Task: estimate the SevenNet-0 (machine-learned potential) result for GaNiRu2Sc4 (space group R-3m) (remark: without LO-TO splitting).
Answer: highest phonon wavenumber at q = 0 (without LO–TO splitting) 211 cm-1

Q: What does PET-OMat-S (machine-learned potential) give for Fe3Co4Si (space group I4/mmm)?
A: The G_Hill is 80.40 GPa, the Young's modulus (Voigt–Reuss–Hill average) is 210.0 GPa, the C11 is 318.4 GPa, the C12 is 58.85 GPa, the C13 is 158.8 GPa and the C33 is 235.6 GPa.

Task: estimate the r2SCAN result for ZnTlI3 (space group C2/m).
Answer: absorption edge at α = 10 μm⁻¹ 3.607 eV, reflectance (589 nm) 16.74 %, index of refraction n for 589 nm light 2.385, optical extinction coefficient at a wavelength of 589 nm 0.000, index of refraction n for 193 nm light 1.623 and optical extinction coefficient at a wavelength of 193 nm 1.254

Task: estimate the MACE-MPA-0 (machine-learned potential) result for Bi2Ag6SC4O16 (space group Fd-3).
Answer: mean atomic volume 14.5 Å³ per atom

Q: What does HSE06 give for KTiSe2 (space group C2/c)?
A: The calculated E_g is 1.85 eV.

Q: What does HSE06 give for Cu5Ni (space group Cmmm) (P = 5 GPa)?
A: The calculated E_g is 0.00 eV.

Q: What does PET-OMat-S+D3(BJ) (machine-learned potential) give for Sr2SeI2 (space group P-3m1)?
A: The frequency of the lowest Γ-point optical mode (negative values denote imaginary frequencies) is 46.67 cm-1.

Q: What does r2SCAN give for CoFeC (space group P2/m) (uudd state) (remark: doubtful)?
A: The total energy with respect to the ferromagnetically initialised state is 32.05 meV per Fe atom.

Task: estimate the SCAN+rVV10 result for Sn4S6SeTe (space group P3m1).
Answer: mean atomic volume 24.5 Å³ per atom

Task: estimate the LDA result for ordered GaP0.6As0.4 (space group C2) (-3% biaxial strain parallel to (010)) (remark: doubtful).
Answer: conduction-band effective mass 0.29 m_0

Task: estimate the LAK result for Ni3Cr3Ca2SrP6 (space group F222).
Answer: electronic DOS in a window of about ±0.4 eV centered on the Fermi energy 0.590 states/eV per atom

Task: estimate the PBEsol result for Cs2CuAuCl2Br4 (space group I4/mmm) (-1% uniaxial strain along [100]).
Answer: ΔE vs. the undeformed cell 0.207 meV/atom and uniaxial stress (+ tensile, − compressive) -0.202 GPa

Q: What does TASK give for Al2ScCNO (space group R-3m)?
A: The conduction-band effective mass is 0.70 m_0.

Q: What does PET-MAD-S 1.6 (machine-learned potential) give for Mg2Pd6B (space group Fm-3m)?
A: The mean atomic volume is 14.6 Å³ per atom.

Task: estimate the HSE06 result for Zn2PbHgS3Se (space group Cm) (in the CdHgZn2S3Se lattice).
Answer: conduction-band effective mass 0.23 m_0

Task: estimate the vdW-DF3-opt2 result for Cd2SiGeO6 (space group R3).
Answer: calculated E_g 2.00 eV

Task: estimate the r2SCAN result for In4AgNi7 (space group Imm2).
Answer: electronic DOS in a window of about ±0.4 eV centered on the Fermi energy 0.675 states/eV per atom

Q: What does HSE06 give for K6OSe2 (space group P-3m1) (+1.5% shear strain between [1-100] and [0001])?
A: The calculated E_g is 2.69 eV.

Task: estimate the B1WC result for NbHfSrNaO6 (space group F-43m).
Answer: calculated E_g (direct) 3.892 eV

Q: What does HSE06 give for Li2InNiF8 (space group Cmmm)?
A: The lattice parameter a is 6.515 angstrom, the unit-cell edge length b is 6.609 angstrom, the unit cell dimension c is 6.279 angstrom, the ρ is 4.169 g cm⁻³, the mean nearest-neighbour distance is 1.923 angstrom and the distance from nickel to the closest atom in its first coordination shell is 1.773 angstrom.

Task: estimate the PET-OMat-S (machine-learned potential) result for Al2AgCo6 (space group Fmmm).
Answer: bulk elastic modulus 157 GPa

Q: What does LDA give for Al4GaY2Si (space group Amm2) (+1.5% biaxial strain parallel to (001))?
A: The electronic DOS in a window of about ±0.2 eV centered on the Fermi energy is 0.256 states/eV per atom.

In the lab, C4H2N4S4 (C2/c) at ambient pressure shows a volume of 15.05 Å³/atom (291 K, diffraction).
Task: estimate the r²SCAN+D3(BJ) result for C4H2N4S4 (space group C2/c) (P = 3 GPa).
Answer: mean atomic volume 12.4 Å³ per atom

In experiments on SiO2 (amorphous), the electron mass is 0.5 m_e (film, tunnelling effective mass, thermally grown thin oxide, Fowler-Nordheim tunnelling).
Task: estimate the r2SCAN result for coesite (SiO2) (space group C2/c) (-0.8% biaxial strain in the (010) plane).
Answer: conduction-band effective mass 0.48 m_0